Computed values

Q: What does PBEsol give for MgPbS2 [No. 59] (uniaxially strained by +1% along [100])?
A: The cell parameter a is 3.879 Å, the unit-cell parameter b is 5.685 Å, the c-axis length is 7.922 Å, the volumetric mass density is 5.620 g cm⁻³, the average distance from each atom to its closest neighbor is 2.664 Å and the shortest S nearest-neighbour distance is 2.598 Å.

Q: What does PBE give for GeSi2 [No. 12] (uniaxially strained by +3% along [100])?
A: The cell parameter a is 15.05 Å, the unit-cell parameter b is 3.907 Å, the c-axis length is 9.299 Å, the volumetric mass density is 3.256 g cm⁻³, the average distance from each atom to its closest neighbor is 2.397 Å and the shortest Si nearest-neighbour distance is 2.357 Å.

Task: estimate the PBEsol result for FeNiB2 [Pmc21].
Answer: cell parameter a 3.039 Å, unit-cell parameter b 3.902 Å, c-axis length 5.179 Å, volumetric mass density 7.363 g cm⁻³, average distance from each atom to its closest neighbor 1.950 Å and shortest Ni nearest-neighbour distance 2.070 Å

Q: What does PBE+D3(BJ) give for AuInCl4 [No. 12]?
A: The cell parameter a is 11.69 Å, the unit-cell parameter b is 3.799 Å, the c-axis length is 7.031 Å, the volumetric mass density is 4.887 g cm⁻³, the average distance from each atom to its closest neighbor is 2.564 Å and the angle β between the conventional lattice vectors a and c is 99.22 degrees.

Q: What does PBE give for HfZrGe2O8 [No. 82] ((001) biaxial strain, ε = -1%)?
A: The cell parameter a is 4.850 Å, the c-axis length is 10.74 Å, the volumetric mass density is 7.137 g cm⁻³, the average distance from each atom to its closest neighbor is 1.843 Å, the shortest Zr nearest-neighbour distance is 2.132 Å and the maximum distance from Zr to its first-shell neighbors is 2.299 Å.

Task: estimate the r2SCAN+D3(BJ) result for ZnSnO2 [P4mm] (at 2 GPa).
Answer: cell parameter a 3.808 Å, c-axis length 4.302 Å, volumetric mass density 5.752 g cm⁻³, average distance from each atom to its closest neighbor 2.044 Å and ⟨dNN⟩ (Zn site, 4-fold coordination) 1.994 Å

Q: What does r2SCAN give for HfTiV2O8 [No. 35] ((010) biaxial strain, ε = -2%)?
A: The cell parameter a is 6.358 Å, the unit-cell parameter b is 6.576 Å, the c-axis length is 5.877 Å, the volumetric mass density is 6.167 g cm⁻³, the average distance from each atom to its closest neighbor is 1.897 Å and the shortest V nearest-neighbour distance is 1.848 Å.

Task: estimate the PBE result for Hg2SeTe [No. 115].
Answer: cell parameter a 4.582 Å, c-axis length 6.448 Å, volumetric mass density 7.455 g cm⁻³, average distance from each atom to its closest neighbor 2.773 Å and minimum nearest-neighbour distance for Hg 2.744 Å

Task: estimate the PBE result for InGaS3 [No. 161].
Answer: cell parameter a 6.447 Å, c-axis length 17.33 Å, volumetric mass density 4.483 g cm⁻³ and average distance from each atom to its closest neighbor 2.437 Å

Q: What does PBE+D3(BJ) give for WMo2ReSe8 [No. 187]?
A: The cell parameter a is 3.268 Å, the c-axis length is 25.34 Å, the volumetric mass density is 8.459 g cm⁻³, the average distance from each atom to its closest neighbor is 2.527 Å, the shortest W nearest-neighbour distance is 2.532 Å and the maximum distance from W to its first-shell neighbors is 2.532 Å.

Task: estimate the PBE+U result for Mg2FeZn2O5 [No. 12].
Answer: cell parameter a 5.273 Å, unit-cell parameter b 3.052 Å, c-axis length 12.59 Å and angle β between the conventional lattice vectors a and c 97.20 degrees

Q: What does PBE+D3(BJ) give for Sr3Fe2O5Br2 [No. 139]?
A: The cell parameter a is 3.925 Å, the c-axis length is 25.56 Å, the volumetric mass density is 5.183 g cm⁻³ and the average distance from each atom to its closest neighbor is 2.306 Å.
Experiment gives it a = 3.955, c = 25.415 Å (diffraction).

Task: estimate the PBEsol result for ScGaB2N4 [No. 38] (uniaxially strained by +1% along [010]).
Answer: cell parameter a 2.863 Å, unit-cell parameter b 5.705 Å, c-axis length 8.808 Å, volumetric mass density 4.440 g cm⁻³, average distance from each atom to its closest neighbor 1.720 Å and shortest B nearest-neighbour distance 1.594 Å

Q: What does PBE give for Al3BN4 [No. 6] (under 8 GPa)?
A: The cell parameter a is 4.752 Å, the unit-cell parameter b is 2.967 Å, the c-axis length is 5.172 Å, the volumetric mass density is 3.365 g cm⁻³, the average distance from each atom to its closest neighbor is 1.723 Å and the shortest Al nearest-neighbour distance is 1.823 Å.

Q: What does PBE give for Cu3AuBr4 [No. 139]?
A: The cell parameter a is 5.483 Å, the c-axis length is 11.39 Å, the volumetric mass density is 6.860 g cm⁻³ and the average distance from each atom to its closest neighbor is 2.677 Å.

Q: What does PBE+D3(BJ) give for HfSnCl8 [No. 3]?
A: The cell parameter a is 6.186 Å, the unit-cell parameter b is 7.342 Å, the c-axis length is 6.321 Å, the volumetric mass density is 3.538 g cm⁻³, the average distance from each atom to its closest neighbor is 2.393 Å and the angle β between the conventional lattice vectors a and c is 108.3 degrees.

Task: estimate the PBEsol result for VNiAg [No. 44].
Answer: cell parameter a 2.660 Å, unit-cell parameter b 3.613 Å, c-axis length 8.211 Å, volumetric mass density 9.153 g cm⁻³ and average distance from each atom to its closest neighbor 2.553 Å

Q: What does r2SCAN give for rhombohedral Bi2Te3 [R-3m]?
A: The cell parameter a is 4.437 Å, the c-axis length is 29.70 Å, the volumetric mass density is 7.879 g cm⁻³ and the average distance from each atom to its closest neighbor is 3.137 Å.
In the lab, it shows a = 4.39, c = 30.502 Å (tetradymite-type) and a density of 7.5 g/cm³ (solid at its melting point).

Q: What does r2SCAN give for Mg2ZnO3 [No. 156]?
A: The cell parameter a is 3.268 Å, the c-axis length is 15.31 Å, the volumetric mass density is 3.800 g cm⁻³, the average distance from each atom to its closest neighbor is 1.971 Å, the shortest Zn nearest-neighbour distance is 1.980 Å and the maximum distance from Zn to its first-shell neighbors is 1.990 Å.

Task: estimate the PBEsol result for Cd3SeTe2 [Imm2].
Answer: cell parameter a 4.502 Å, unit-cell parameter b 13.50 Å, c-axis length 6.341 Å, volumetric mass density 5.786 g cm⁻³ and average distance from each atom to its closest neighbor 2.698 Å

Task: estimate the r2SCAN result for Cd2ZnSSe2 [Cm] (+2% biaxial strain in the (100) plane).
Answer: cell parameter a 15.05 Å, unit-cell parameter b 4.230 Å, c-axis length 10.21 Å, volumetric mass density 5.114 g cm⁻³, average distance from each atom to its closest neighbor 2.515 Å and shortest S nearest-neighbour distance 2.386 Å

Q: What does PBEsol give for InAl3N3As [No. 156] ((0001) biaxial strain, ε = +3%)?
A: The cell parameter a is 3.481 Å, the c-axis length is 11.25 Å, the volumetric mass density is 4.399 g cm⁻³, the average distance from each atom to its closest neighbor is 2.013 Å, the shortest In nearest-neighbour distance is 2.143 Å and the maximum distance from In to its first-shell neighbors is 2.219 Å.

Q: What does PBE+D3(BJ) give for InTaCl8 [No. 3]?
A: The cell parameter a is 5.906 Å, the unit-cell parameter b is 7.831 Å, the c-axis length is 6.089 Å, the volumetric mass density is 3.456 g cm⁻³, the average distance from each atom to its closest neighbor is 2.344 Å and the angle β between the conventional lattice vectors a and c is 98.73 degrees.

Task: estimate the PBEsol result for SnSiO4 [P2] (+2% biaxial strain in the (001) plane).
Answer: cell parameter a 5.867 Å, unit-cell parameter b 5.084 Å, c-axis length 9.233 Å, volumetric mass density 3.814 g cm⁻³, average distance from each atom to its closest neighbor 1.717 Å and shortest O nearest-neighbour distance 1.616 Å